Simulation summary

r²SCAN gives Ta2MoSi2 (P4/mbm) a volume of 15.2 Å3/atom. r²SCAN gives tetragonal BaIrRhC₂ (I4̄m2) (at the lattice parameters of BaIrRhB₂) (remark: doubtful) a c-axis resistivity–mean free path product of 30.47 10⁻¹⁶ Ω m². rev-vdW-DF2 predicts that rock-salt tantalum carbide (biaxially strained by +1.6% in the (110) plane) has a volume of 11.3 Å3/atom. Experimentally, unstrained TaC (Fm-3m) has a volume of 11.04 Å³/atom (diffraction). HSE predicts that MgScPt (I4mm) (on the lattice of MgScNi) has a mean density of states in a window of roughly ±0.2 eV centred on E_F of 0.436 states/eV per atom and a mean carrier speed at the Fermi energy of 6.481 10⁵ m/s.